First-principles data

Compound  Space group  System  Functional  Result  measured
RhCo3Ag3Cu  P-4m2  -0.75% biaxial strain in the (110) plane  r2SCAN meta-GGA  net spin moment 0.83 μ_B/atom  -
RbCr5S8  C2/m, monoclinic  +1% (001) biaxial strain  PET-OMat-S (machine-learned potential)  mean atomic volume 19.4 A^3/atom  unstrained RbCr5S8 (C2/m): volume 18.40 Å³/atom (diffraction)
L11 PtCu  -  -0.5% uniaxial strain parallel to [11-20]  EAM (force field)  mean atomic volume 12.8 A^3/atom  -
CrAg3S4  P-43m, cubic  -  TASK  net spin moment 0.14 μ_B/atom  -